First-principles data

When NaGdO2 [I41/amd, #141] is calculated with GGA-PBEsol, the largest spin moment on one atom is 6.895 μB.
We ran r²SCAN on CuCrSbO4 [Imma, #74] and found that its largest spin moment on one atom is 2.830 μB.
When Cu2FeO2F [P-3m1, #164] is calculated with PBE+U, the largest spin moment on one atom is 4.200 μB.
When an ultrathin sheet of Mn2PVS6 is calculated with GGA-PBE, the largest spin moment on one atom is 3.981 μB.
In the lab, V2O3 (R-3c) at ambient pressure shows an ordered moment of 1.2 μB (for V). We ran BLYP on corundum vanadium trioxide (at a pressure of 2 GPa) and found that its largest spin moment on one atom is 1.035 μB.
When Ba2CaV3O9 [C2/m, #12] is calculated with PBE+U, the largest spin moment on one atom is 1.050 μB.
When CsKCrO3 [Cmce, #64] is calculated with r²SCAN, the largest spin moment on one atom is 1.750 μB.
When KEuPd5Cu5 [Cmm2] (+0.75% biaxial strain in the (001) plane) is calculated with GGA-PBEsol, the largest spin moment on one atom is 6.612 μB, the energy relative to the unstrained cell is 1.089 meV/atom and the mean in-plane stress, positive in tension is 1.268 GPa.
When LaYNi8B2 [P6/mmm, #191] is calculated with GGA-PBE, the largest spin moment on one atom is 0.000 μB.
We ran GGA-PBEsol on Ru3Ga [P63/mmc, #194] and found that its largest spin moment on one atom is 0.000 μB.
We ran PBE+U on GdNi9Ge4 [I4/mcm, #140] and found that its largest spin moment on one atom is 6.910 μB.
As measured, NiCl2 (R-3m) has an ordered moment of 2.11 μB (for Ni). We ran DFT-LDA on CdCl2-type NiCl2 [R-3m] and found that its largest spin moment on one atom is 1.406 μB.
We ran PBE+U on Na2MnVO4 [C2/m, #12] and found that its largest spin moment on one atom is 4.550 μB.
When unstrained MnTiO3 (trigonal, R-3) is measured, the ordered moment is 4.55 μB (for Mn, 4.2 K). When pyrophanite (manganese metatitanate) [R-3, #148] (shear strain of +1.12% between the [1-100] and [11-20] directions) is calculated with GGA-PBE, the largest spin moment on one atom is 4.306 μB, the energy relative to the unstrained cell is 0.305 meV/atom and the shear stress is 0.801 GPa.
When LuCoNiO4 [R3m, #160] is calculated with GGA-PBE (remark: doubtful), the largest spin moment on one atom is 1.557 μB.
When CdMnTe2 [Cm, #8] is calculated with GGA-PBEsol, the largest spin moment on one atom is 4.007 μB.
We ran r²SCAN on Ba2CaNi3O6 [Fmmm] and found that its largest spin moment on one atom is 1.320 μB.
When AgFeC2O6 [R-3, #148] (under uniaxial strain of -3% in the [0001] direction, other dimensions fixed) is calculated with r²SCAN (remark: not the ground state), the largest spin moment on one atom is 3.962 μB.
When unstrained NaMnAs (tetragonal Cu2Sb-type, P4/nmm) is measured, the ordered moment is 4 μB (powder, for Mn, neutron diffraction). We ran GGA-PBE on NaMnAs [P4/nmm, #129] (-2.4% biaxial strain parallel to (110)) and found that its largest spin moment on one atom is 3.216 μB.
When LiCuO2 [R-3m, #166] is calculated with GGA-PBE (remark: not the ground state), the largest spin moment on one atom is 0.880 μB.
We ran r²SCAN on CoVOF5 [P31, #144] and found that its largest spin moment on one atom is 2.810 μB.
In experiments on Cr2S3 (R-3), the ordered moment is 1.82 μB (β, for Cr, 4.2 K, Cr III site). We ran r²SCAN on Cr2S3 (dichromium trisulfide) [R-3, #148] and found that its largest spin moment on one atom is 2.457 μB.
When V4Ni4Si5P2 [I4/mmm, #139] is calculated with GGA-PBE, the largest spin moment on one atom is 0.000 μB.
When LaMn3Ga2 [P6/mmm, #191] is calculated with GGA-PBE, the largest spin moment on one atom is 3.100 μB.
We ran GGA-PBE on Ba3V2O7 [I4/mmm, #139] (constrained to the Ba3Zr2O7 lattice) (remark: doubtful) and found that its largest spin moment on one atom is 0.757 μB.
When an ultrathin sheet of TiVS4 is calculated with GGA-PBE (remark: doubtful), the largest spin moment on one atom is 0.324 μB.
When CdMn2ZnSe4 [Pm] (+3% biaxial strain in the (100) plane) is calculated with GGA-PBE, the largest spin moment on one atom is 4.127 μB, the energy relative to the unstrained cell is 12.09 meV/atom and the mean in-plane stress, positive in tension is 2.520 GPa.
We ran PBE+U on KBiMnO4 [Pna21, #33] and found that its largest spin moment on one atom is 3.010 μB.
When Hf4Fe5Ni3 [P63/mmc] is calculated with GGA-PBE, the largest spin moment on one atom is 1.730 μB.
When Mo4AlSe8 [F-43m] (started as F-43m) is calculated with GGA-PBEsol, the largest spin moment on one atom is 0.161 μB.
We ran HSE on FeSbO4 (ferric antimonate) [Cmmm, #65] (+2.4% [010] uniaxial strain) and found that its largest spin moment on one atom is 4.064 μB.
When CdMnSSe [P3m1, #156] (ferromagnetic) is calculated with PW91+U, the largest spin moment on one atom is 4.392 μB.